Ca4Po3S (Pm-3m)
functional: PBEsol+SOC
ΔE_f: -1.4 eV atom⁻¹

ordered MgS0.2Se0.8 (R3m, #160)
functional: SevenNet-l3i5+D3(BJ) (machine-learned potential)
K_0: 50 GPa

MoMn2Al (Fm-3m), -4.5% biaxial strain in the (001) plane
functional: r²SCAN
remark: doubtful; without LO-TO splitting
highest Γ-point phonon frequency: 333 1/cm

Ga5Sb3Te3 (Pmm2, #25)
functional: HISS
atomic volume: 30 Å³ per atom

2H-gold, [11-20] axis strained by +1%, remaining dimensions unchanged
functional: r²SCAN
density of states within about 0.2 eV of the Fermi energy: 0.280 states/eV per atom
average Fermi velocity: 13.97 10⁵ m/s

BeHg3S2Te2 (R3m, #160)
functional: PET-OMat-S (machine-learned potential)
ΔE_f: -0.2 eV atom⁻¹

intermetallic Ni3Sn (I4/mmm, #139)
functional: r²SCAN
density of states within about 0.4 eV of the Fermi energy: 0.887 states/eV per atom

La3BiS3 (C2/m)
functional: HSE
atomic volume: 34 Å³ per atom

intermetallic Sc3Pt2Zn (P4/mmm, #123)
functional: MACE-MPA-0 (machine-learned potential)
lowest Γ-point phonon frequency excluding acoustic modes (imaginary reported as negative): 63.96 1/cm

NaSe (Cmce)
functional: r²SCAN
remark: doubtful: it relaxed to a cell whose proportions differ from the given one's by over 8%
theoretical E_g^dir: 1.532 eV

silicon phosphide (R3m, #160), at p = 4 GPa
functional: vdW-DF3-opt2
atomic volume: 19 Å³ per atom
observed: SiP (Cmc21) at ambient pressure: volume = 20.64 Å³/atom (293 K, diffraction)

magnesium cadmium zinc selenide MgCdZn2Se4 (Amm2, #38)
functional: r²SCAN
ΔE_f: -1.0 eV atom⁻¹